Task: estimate the DFT-r2SCAN result for Ga on the Al site (Ga_Al) (site 2 of 2) in monoclinic Zn₃Al₂SnO₈ (space group Cm) (1-in-4 replacement).
Answer: substitutional energy 2.9 eV

Task: estimate the revPBE+D3 result for the (112̄0) surface of rhombohedral InGaZnO₄ (space group R3m) (t_film = 8.3 Å).
Answer: electron affinity (EA) 4.3 eV

Task: estimate the DFT-PBEsol result for a neutral vacancy on the S sublattice (V_S) (site 1 of 2) in monoclinic ordered PbS₀.₈Se₀.₂ (space group C2/m) (30-atom simulation cell).
Answer: mean outward NN displacement Δr around the defect -0.069 angstrom and displacement d_max of the most displaced host atom 0.090 angstrom

Q: What does SCAN give for monoclinic ScAlIn₂O₆ (space group Cm)?
A: The heat of formation is -2.6 eV atom⁻¹.

Q: What does MACE-MPA-0 (machine-learned potential) give for hexagonal Mo₂CrN₃ (space group P6̄m2)?
A: The polycrystalline shear modulus in the Voigt-Reuss-Hill approximation is 176.0 GPa, the Young's modulus (Voigt–Reuss–Hill average) is 459.2 GPa, the C11 is 603.0 GPa, the C12 is 280.1 GPa, the C13 is 244.5 GPa and the C33 is 800.8 GPa.

Q: What does PW91 give for AlB2-type YB₂?
A: The average DOS within approximately ±0.4 eV of the Fermi level is 0.328 states/eV per atom.

Task: estimate the GFN1-xTB (tight binding) result for a neutral vacancy on the O sublattice (V_O) in alpha-Ti₂O₃ (40-atom simulation cell).
Answer: average DOS within approximately ±0.4 eV of the Fermi level 1.449 states/eV per atom

Task: estimate the revPBE result for the (100) surface of t-HfO₂ (t_film = 3.6 Å).
Answer: electron affinity (EA) 2.1 eV
Experimentally, HfO2 (phase not stated) has an electron affinity of 2.5 eV.

Task: estimate the DFT-PBE result for orthorhombic ordered Mg₀.₇₅Zn₀.₂₅S₀.₇₅Te₀.₂₅ (space group Amm2).
Answer: bulk modulus K 51 GPa

Task: estimate the DFT-PBE result for Ba3NBi (space group P63/mmc).
Answer: heat of formation -0.8 eV atom⁻¹

Task: estimate the DFT-r2SCAN result for B20 PtAl (space group P2₁3) (remark: doubtful: it includes the strain energy of another functional's geometry).
Answer: heat of formation -1.1 eV atom⁻¹
Experimentally, PtAl (P213) has a formation enthalpy of -199.9 kJ/mol, or -1.036 eV/atom (quoted from the de Boer and Pretorius compilations).

Task: estimate the HSE06@PBE result for the (112̄0) surface of trigonal ordered Hg₀.₅Zn₀.₅S (space group P3m1) (t_film = 7.9 Å).
Answer: calculated direct band gap 2.512 eV

Task: estimate the HSEsol result for a (11-20) film of Bi (about 9 Å thick, with In for the outermost Bi) (remark: doubtful: this k-mesh is coarse for a metal).
Answer: vacuum work function 4.2 eV

Q: What does rSCAN give for a two-dimensional (2D) nanosheet of 2H-WTe₂ (3-layer stack)?
A: The ionisation energy is 4.8 eV.

Task: estimate the DFT-PBEsol result for the (100) surface of PtNiGeSi (space group Pmn21) (5.3 Å film).
Answer: average DOS within approximately ±0.2 eV of the Fermi level 0.439 states/eV per atom

Task: estimate the HSE06@PBE result for a neutral vacancy on the O sublattice (V_O) in cristobalite SiO₂ (space group P4₁2₁2) (24-atom simulation cell).
Answer: calculated max. energy gap near EF 7.190 eV and calculated HOMO-LUMO energy gap ΔEHL 7.190 eV
Measurements on undoped SiO2 (phase not stated) find a band gap of 9.0 eV (300 K).

Q: What does DFT-PBEsol give for a (110) thin film of FeAl (thickness ≈ 8 Å, Rh substituted for the outermost Al)?
A: The average DOS within approximately ±0.2 eV of the Fermi level is 1.074 states/eV per atom, the spin polarization P close to the Fermi level is -45.98 % and the maximum spin magnetic moment on a single atom is 2.962 Bohr magnetons.

Task: estimate the optB88-vdW result for a sheet of Bi3Sb3Se4Te5 (space group Cm) (2 layers) (remark: doubtful).
Answer: ionisation energy 5.1 eV

Task: estimate the DFT (LDA) result for a two-dimensional (2D) nanosheet of rhombohedral Sb₂Te₃ (space group R3̄m) (1 monolayer).
Answer: effective mass of electrons 0.09 m₀

Task: estimate the DFT-PBE result for the (11-20) surface of TaNbC2 (space group R-3m) (9.5 Å film).
Answer: nearest-neighbor distance averaged over all atoms 2.167 angstrom, separation of the film's two opposite outermost atomic planes 7.931 angstrom and smallest interatomic separation 2.085 angstrom

Task: estimate the DFT-PBE result for the (100) surface of orthorhombic Ag₃Sn (t_film = 9.8 Å).
Answer: nearest-neighbor distance averaged over all atoms 2.969 angstrom, separation of the film's two opposite outermost atomic planes 7.427 angstrom and smallest interatomic separation 2.953 angstrom

Task: estimate the DFT (LDA) result for a neutral Se antisite on the S site (Se_S) in rhombohedral ordered CdS₀.₅Se₀.₅ (space group R3̄m) (28 atoms per supercell, pure elements as reference) (remark: doubtful: it includes the strain energy of another functional's geometry).
Answer: E_f 0.3 eV

Task: estimate the DFT-PBE result for the (100) surface of monoclinic Mo₄Re (space group C2/m) (t_film = 12.7 Å) (remark: doubtful: it includes the strain energy of another functional's geometry).
Answer: surface formation energy 3.0 J/m2

Q: What does PBE+D3(BJ) give for a neutral vacancy on the Zr sublattice (V_Zr) in trigonal ordered Zr₀.₅Ti₀.₅S₂ (space group P3̄m1) (24 atoms per supercell, pure elements as reference)?
A: The E_f is 8.9 eV.

Q: What does DFT-PBE give for the (101̄1) surface of rhombohedral PdNi (space group R3̄m) (t_film = 7.0 Å)?
A: The magnetic moment per atom is 0.5 Bohr magnetons per atom.

Task: estimate the DFT-r2SCAN result for a neutral vacancy on the Yb sublattice (V_Yb) in orthorhombic YbSi (space group Cmcm) (32-atom simulation cell).
Answer: mean outward NN displacement Δr around the defect -0.018 angstrom and displacement d_max of the most displaced host atom 0.102 angstrom

Task: estimate the WC result for a (100) thin film of TiSi (thickness ≈ 10 Å, Cu substituted for the outermost Si).
Answer: vacuum work function 2.5 eV

Task: estimate the r²SCAN+D3(BJ) result for the (110) surface of chalcopyrite CuAlS₂ (space group I4̄2d) (t_film = 9.4 Å) (remark: doubtful: it includes the strain energy of another functional's geometry).
Answer: surface formation energy 0.8 J/m2

Q: What does rev-vdW-DF2 give for a sheet of 3R-MoS2 (space group R3m) (4 layers) (remark: doubtful)?
A: The ionisation energy is 5.3 eV.
As measured, MoS2 (2H monolayer, P63/mmc) has an ionisation energy of 6.02 eV (monolayer, UPS).

Task: estimate the rSCAN result for a two-dimensional (2D) nanosheet of orthorhombic PbI₂ (space group Cmce) (1 monolayer).
Answer: electron affinity (EA) 3.7 eV

Task: estimate the DFT-PBE result for the (010) surface of lautite (CuAsS) (space group Pnma) (7.7 Å film).
Answer: calculated band-gap energy 0.0 eV

Q: What does MACE-MPA-0 (machine-learned potential) give for a neutral Fe antisite on the Ag site (Fe_Ag) in cubic Fe₃Ag (space group Pm3̄m) (Fe-rich limit, 32-atom supercell)?
A: The E_f is 0.7 eV.